Q: What does PET-OMat-S (machine-learned potential) give for W5V3 [Im-3m, no. 229] (biaxial ε_∥ = -0.75%, (110) plane)?
A: The lowest zone-centre optic mode frequency (negative when imaginary) is 141.6 1/cm.

Q: What does PET-OMat-S (machine-learned potential) give for NaIn2I3 [Immm]?
A: The volume is 40.9 Å³/atom.

Q: What does DFT (r2SCAN) give for Ga2In2PAs3 [R3m, no. 160] (biaxial ε_∥ = +1%, (10-10) plane)?
A: The volume is 25.3 Å³/atom.

Task: estimate the DFT (r2SCAN) result for LuCaNaH6 [P-6, no. 174] (biaxial ε_∥ = -0.5%, (0001) plane).
Answer: lowest zone-centre optic mode frequency (negative when imaginary) 46.33 1/cm, mean high-frequency relative permittivity 4.211, n_∞ (orientational average) 2.052 and birefringence n_∥ − n_⊥ relative to the optic axis 0.036

Q: What does DFT (PBEsol) give for InPdSb [P4/nmm, no. 129]?
A: The K_0 is 93 GPa.

Q: What does PET-OMAD-S (machine-learned potential) give for Cu8Ag [I4/mmm, no. 139] (+2.4% (001) biaxial strain, out-of-plane dimension fixed)?
A: The total energy per atom referenced to zero strain is 12.36 meV per atom and the half-trace of the in-plane stress tensor (compression negative) is 6.495 GPa.

Task: estimate the DD-RSH-CAM result for cesium hydrosulfide [P21/m, no. 11] (biaxial ε_∥ = +0.5%, (010) plane).
Answer: calculated minimum direct band gap 6.015 eV

Q: What does PET-MAD-S 1.6 (machine-learned potential) give for ZrHfGe2O8 [I-4m2, no. 119] (biaxial ε_∥ = +0.8%, (100) plane)?
A: The volume is 11.8 Å³/atom.

Task: estimate the SevenNet-l3i5+D3(BJ) (machine-learned potential) result for Zr2CaTeO8 [Cmmm, no. 65] (biaxial ε_∥ = -1.5%, (001) plane).
Answer: lowest zone-centre optic mode frequency (negative when imaginary) 62.36 1/cm

Task: estimate the hybrid DFT (HSE06) result for HgCs2ClBr3 [Immm, no. 71] (+1% (100) biaxial strain, out-of-plane dimension fixed).
Answer: calculated minimum direct band gap 3.108 eV

Task: estimate the PET-OMat-S (machine-learned potential) result for Au4V3Nb [I4/mmm, no. 139].
Answer: VRH shear modulus G 53.33 GPa, polycrystalline Young's modulus (Hill) 142.6 GPa, max. Γ phonon freq. (computed cell) 203.2 1/cm, NbAu–VAu mixing energy (P4/mmm endmembers as reference) 14.29 meV per atom, Poisson's ratio (Voigt–Reuss–Hill average) 0.337 and v_L (polycrystal) 4.053 km/s

Q: What does hybrid DFT (HSE06) give for ZrSrSi2O7 [C2, no. 5] (biaxial ε_∥ = -1%, (001) plane)?
A: The calculated E_gap is 6.55 eV.

Task: estimate the DFT (PBEsol) result for Al2InSc3N6 [P-3m1, no. 164].
Answer: Debye temperature from elastic constants 769.4 K

Task: estimate the DFT (r2SCAN) result for Ir7NiTa4 [C2/m, no. 12] (biaxial ε_∥ = -2%, (001) plane).
Answer: volume 14.7 Å³/atom

Task: estimate the DFT (PBEsol) result for AuRh2Mg3 [Cmmm, no. 65].
Answer: volume 15.3 Å³/atom

Q: What does DFT (PBEsol) give for CaYTiPt2 [I-4m2]?
A: The volume is 22.4 Å³/atom.

Q: What does PBEsol+SOC give for TaRh [Pmma]?
A: The volume is 15.5 Å³/atom.

Task: estimate the DFT (r2SCAN) result for C38-type manganese aluminum germanide (at 10 gigapascals).
Answer: magnetic moment 0.74 μ_B/atom
In experiments on MnAlGe (P4/nmm), the net moment is 0.567 μB/atom (extrapolated to 0 K, by magnetisation measurements, on a single crystal).

Q: What does DFT (PBEsol) give for V3TiO6 [R3, no. 146] (remark: doubtful)?
A: The VRH shear modulus G is 91.24 GPa, the polycrystalline Young's modulus (Hill) is 243.3 GPa, the max. Γ phonon freq. (computed cell) is 610.5 1/cm, the V2O3–Ti2O3 mixing energy (R-3c endmembers as reference) is 8.005 meV per atom, the Poisson's ratio (Voigt–Reuss–Hill average) is 0.333 and the v_L (polycrystal) is 8.432 km/s.

Task: estimate the r2SCAN+rVV10 result for MoVSe3Te [P3m1, no. 156].
Answer: maximum local spin moment 1.176 μ_B

Task: estimate the PET-OMAD-S (machine-learned potential) result for CaRbSbI6 [P312, no. 149].
Answer: VRH shear modulus G 3.55 GPa, polycrystalline Young's modulus (Hill) 9.42 GPa, C11 18.76 GPa, C12 10.90 GPa, C13 5.94 GPa and C33 8.58 GPa

Task: estimate the DFT (r2SCAN) result for Mg3GeTe4 [I-42m, no. 121].
Answer: volume 34.9 Å³/atom

Q: What does DFT (PBEsol) give for PtBa3O4 [I4/mmm, no. 139] (biaxial ε_∥ = -0.5%, (001) plane)?
A: The total energy per atom referenced to zero strain is 0.899 meV per atom and the half-trace of the in-plane stress tensor (compression negative) is -1.648 GPa.

Task: estimate the hybrid DFT (HSE06) result for MoTaZrSi6 [P2, no. 3] (remark: doubtful: it includes the strain energy of another functional's geometry).
Answer: formation energy -0.52 eV atom⁻¹